{"compound": "orthorhombic Al2Nb", "space_group": "No. 63", "method": "r2SCAN", "formation energy [eV per atom]": -0.4}
{"compound": "HfNbAl", "space_group": "Imma", "method": "r2SCAN", "formation energy [eV per atom]": -0.3}
{"compound": "rhombohedral TmOCl", "space_group": "No. 166", "experiment": "formation enthalpy -990 kJ/mol (powder, average of published experimental values)", "method": "r2SCAN+rVV10", "formation energy [eV per atom]": -3.6}
{"compound": "hexagonal Ru3Mo", "space_group": "No. 194", "method": "r2SCAN", "formation energy [eV per atom]": -0.1}
{"compound": "orthorhombic Zn6AuRh5", "space_group": "No. 71", "method": "r2SCAN", "formation energy [eV per atom]": -0.4}
{"compound": "orthorhombic GaFe2Ca", "space_group": "No. 51", "method": "r2SCAN", "formation energy [eV per atom]": -0.1}
{"compound": "monoclinic Fe3Se4S2", "space_group": "No. 6", "method": "r2SCAN", "formation energy [eV per atom]": -0.3}
{"compound": "monoclinic UTlNaSe3", "space_group": "No. 11", "method": "r2SCAN+rVV10", "formation energy [eV per atom]": -1.2}
{"compound": "Li2TlI2Br", "space_group": "P-4m2", "method": "r2SCAN+rVV10", "formation energy [eV per atom]": -1.3}
{"compound": "CaMg3In7", "space_group": "Cmcm", "method": "r2SCAN", "formation energy [eV per atom]": -0.2}
{"compound": "Au2InSb", "space_group": "R-3m", "method": "r2SCAN", "formation energy [eV per atom]": -0.1}
{"compound": "Na2Cr2As2H", "space_group": "I4/mmm", "method": "r2SCAN", "formation energy [eV per atom]": -0.5}
{"compound": "Zr6FeCo", "space_group": "Amm2", "method": "r2SCAN", "formation energy [eV per atom]": -0.1}
{"compound": "monoclinic TcGaSrO5", "space_group": "No. 15", "method": "r2SCAN", "formation energy [eV per atom]": -2.2}
{"compound": "hexagonal InPdHf", "space_group": "No. 190", "method": "r2SCAN", "formation energy [eV per atom]": -0.6}
{"compound": "CeEuV2O8", "space_group": "I-4m2", "method": "r2SCAN", "formation energy [eV per atom]": -3.2}
{"compound": "triclinic InMnF4", "space_group": "No. 2", "method": "r2SCAN+U", "formation energy [eV per atom]": -2.7}
{"compound": "orthorhombic NiSbF", "space_group": "No. 59", "method": "r2SCAN", "formation energy [eV per atom]": -0.8}
{"compound": "monoclinic ZnLi4Se3", "space_group": "No. 9", "method": "r2SCAN", "formation energy [eV per atom]": -1.2}
{"compound": "hexagonal Ca6Sr6Ba", "space_group": "No. 191", "method": "r2SCAN", "formation energy [eV per atom]": 0.1}
{"compound": "YPdGe", "space_group": "Imm2", "method": "r2SCAN", "formation energy [eV per atom]": -1.1}
{"compound": "BaUTe4", "space_group": "C2/m", "method": "r2SCAN+rVV10", "formation energy [eV per atom]": -1.3}
{"compound": "trigonal WK3Cl2F6", "space_group": "No. 164", "method": "r2SCAN+U", "formation energy [eV per atom]": -2.7}
{"compound": "tetragonal potassium tetraperoxotantalate", "space_group": "No. 121", "method": "r2SCAN", "formation energy [eV per atom]": -1.6}
{"compound": "B82-AlZr2", "space_group": "No. 194", "method": "r2SCAN", "formation energy [eV per atom]": -0.4}
{"compound": "monoclinic Pd2NiY6", "space_group": "No. 14", "method": "r2SCAN", "formation energy [eV per atom]": -0.5}
{"compound": "rhombohedral V3RbFr2F12", "space_group": "No. 148", "method": "r2SCAN+U", "formation energy [eV per atom]": -3.2}
{"compound": "tetragonal AlW2Si3", "space_group": "No. 99", "method": "r2SCAN", "formation energy [eV per atom]": -0.3}
{"compound": "orthorhombic Rh3V2", "space_group": "No. 71", "method": "r2SCAN", "formation energy [eV per atom]": -0.4}
{"compound": "tetragonal Bi5PdSr8", "space_group": "No. 82", "method": "r2SCAN+rVV10", "formation energy [eV per atom]": -1.0}
{"compound": "hexagonal Pu2KS3", "space_group": "No. 194", "method": "r2SCAN+rVV10", "formation energy [eV per atom]": -2.0}
{"compound": "monoclinic GaZnCsBr4", "space_group": "No. 11", "method": "r2SCAN+rVV10", "formation energy [eV per atom]": -1.2}